Computed values

crystal  symmetry  system  method  remark  highest Γ-point phonon frequency [cm-1]  measured
NbNO  I4₁md, #109  at 4 GPa  DFT (PBE)  without LO-TO splitting  774  -
SrAgNiAs₂  I4̄m2, #119  +1% biaxial strain in the (001) plane  MACE-MPA-0 (machine-learned potential)  without LO-TO splitting  182  -
CsNC  Amm2  -  DFT (PBEsol)  without LO-TO splitting  2084  -
HgZnSTe  R3m, #160  -  MACE-MPA-0 (machine-learned potential)  without LO-TO splitting  222  -
TaWAl₆  P4/mmm, #123  -  PET-OMat-S (machine-learned potential)  without LO-TO splitting  340  -
WRuN  I-4m2  -  MACE-MPA-0 (machine-learned potential)  without LO-TO splitting  472  -
ordered Cd₀.₅Zn₀.₅O  P3m1, #156  -2% biaxial strain in the (0001) plane  PET-OMat-S (machine-learned potential)  without LO-TO splitting  527  -
Al₂InN₃  I4/mmm, #139  -  DFT (PBEsol)  without LO-TO splitting  717  -
ordered NiS₀.₅Se₀.₅  R3̄m, #166  -  MACE-MPA-0 (machine-learned potential)  without LO-TO splitting  210  -
ordered Ga₀.₅Al₀.₅Sb  P4̄m2, #115  -3% biaxial strain in the (001) plane  DFT (PBE)  without LO-TO splitting  331  -
Mg2Zn2SSe3  P3m1  -  DFT (PBEsol)  without LO-TO splitting  338  -
w-BN  P6₃mc, #186  +1% biaxial strain in the (11-20) plane  DFT (PBEsol)  without LO-TO splitting  1103  unstrained BN (hexagonal layered (h-BN), P63/mmc): highest zone-centre phonon = 1365 cm⁻¹ (powder, Raman spectroscopy)